Calculated properties

orthorhombic ordered Ga₀.₅In₀.₅P₀.₅Sb₀.₅ (Pmm2), (001) in-plane biaxial strain of +2%, no out-of-plane cell relaxation
functional: r²SCAN0
remark: doubtful: the run may have ended in a false, metastable or unconverged electronic or spin state
calculated band gap: 0.26 eV

rhombohedral B₃Ga₃Sc (R3m), fixed GdGa₃B₃ cell
functional: r2SCAN
calculated band gap: 0.00 eV

monoclinic InN₄Y₃ (C2/m), C2/m-ordered, unlike-pair fraction 42%
functional: revPBE
calculated band gap: 1.07 eV

orthorhombic potassium nitrite (KNO₂) (Imm2)
functional: PBE0
calculated band gap: 5.18 eV

monoclinic CaFe₂O₁₂Si₄ (C2)
functional: r2SCAN
remark: not the ground state
calculated band gap: 1.89 eV

orthorhombic ordered Zr₀.₂₅Ti₀.₇₅O₂ (Immm)
functional: PBE
calculated band gap: 1.99 eV

Ta2O5 (Cmmm), +2% uniaxial strain along [010], other dimensions held
functional: HSE06@PBE
calculated band gap: 3.97 eV
measured: unstrained Ta2O5 (phase not stated): band gap = 3.9 eV

VWC (Pmn21), +1.6% uniaxial strain along [100]
functional: PBE
calculated band gap: 0.00 eV

rhombohedral ordered InSe₀.₅S₀.₅ (R3m)
functional: HSE06@PBE
calculated band gap: 1.01 eV

WC-type molybdenum mononitride
functional: LAK
calculated band gap: 0.00 eV
measured: MoN (P63mc): band gap = 0 eV (a metal, no gap)

orthorhombic trilithium vanadate (Li₃VO₄) (Pmn2₁), under biaxial strain of +0.75% in the (001) plane
functional: r²SCANh
calculated band gap: 5.29 eV
measured: unstrained Li3VO4 (Pmn21): optical gap = 3.87 eV (single crystal, UV-visible transmission edge)

tetragonal ordered In₀.₂₅Ga₀.₂₅Al₀.₅N (P-42m)
functional: r²SCAN+D3(BJ)
calculated band gap: 2.44 eV

tetragonal KMgP (P4/nmm)
functional: GW (G₀W₀@PBE)
calculated band gap: 2.34 eV

BaZrPb2O7 (Imma)
functional: LAK
calculated band gap: 1.01 eV

orthorhombic NbSbTe₄ (Cmmm)
functional: LDA
calculated band gap: 0.00 eV

hexagonal silicon(IV) oxide (SiO₂) (P6₂22), under biaxial strain of -1.5% in the (0001) plane
functional: PBE0@PBE
calculated band gap: 8.22 eV
measured: unstrained SiO2 (quartz, P3121): band gap = 9.0 eV (approximate)

Al2BN3 (P63mc)
functional: r2SCAN
calculated band gap: 4.95 eV

Al2PAs (P-4m2)
functional: LDA
calculated band gap: 1.15 eV

ilmenite-type LiNbO3 (R-3)
functional: PBE
calculated band gap: 3.97 eV
measured: LiNbO3 (R3c): band gap = 4.19 eV (ultraviolet reflectivity)

hexagonal scandium(III) nitride (ScN) (P6₃mc), fixed InN cell
functional: B3LYP
calculated band gap: 4.45 eV
measured: unstrained ScN (Fm-3m): band gap = 0.9 eV

orthorhombic MnNi (Amm2), 15 GPa
functional: rev-vdW-DF2
calculated band gap: 0.00 eV
measured: MnNi (L1_0, P4/mmm) at ambient pressure: band gap = 0 eV (a metal, no gap)

GaB3N3P (Pmm2)
functional: HSE06@PBE
calculated band gap: 2.35 eV

orthorhombic Ba₂NbO₆Sc (Pmm2)
functional: PBE
calculated band gap: 1.12 eV

ZnO (P42/mnm)
functional: PBE+D3(BJ)
calculated band gap: 0.74 eV
measured: ZnO (phase not stated): band gap = 3.37 eV (intrinsic ZnO)

orthorhombic ordered Ga₀.₅Al₀.₅As₀.₅P₀.₅ (Pmm2), 4.5 GPa
functional: B3LYP
calculated band gap: 2.44 eV

monoclinic HfO₉Pb₃SnZr (Pm), +1% axial strain along [100] at fixed cross-section
functional: PBEsol
calculated band gap: 2.70 eV

Cu2Ga2S3Se (P1), C2 order with 50% unlike pairs
functional: HSEsol
calculated band gap: 1.91 eV
measured: CuGaS1.5Se0.5 (alloy, I-42d): optical gap = 2.14 eV (absorption)

4H-carborundum, uniaxially strained by +2.4% along [1-100]
functional: PBEsol
calculated band gap: 1.95 eV
measured: unstrained SiC (4H, P63mc): band gap = 3.3 eV (approximate)

CaFCl (P63/mmc), +2% biaxial strain in the (11-20) plane
functional: RPBE
calculated band gap: 5.74 eV

Bi3SbTe6 (Pm), +2.4% uniaxial strain along [100], other dimensions held
functional: SCAN
calculated band gap: 0.33 eV

TaNbAsP (Imm2), +2.4% biaxial strain in the (001) plane
functional: PBEsol
calculated band gap: 0.00 eV

hexagonal HfSeTe (P6₃mc)
functional: HSE03
calculated band gap: 0.49 eV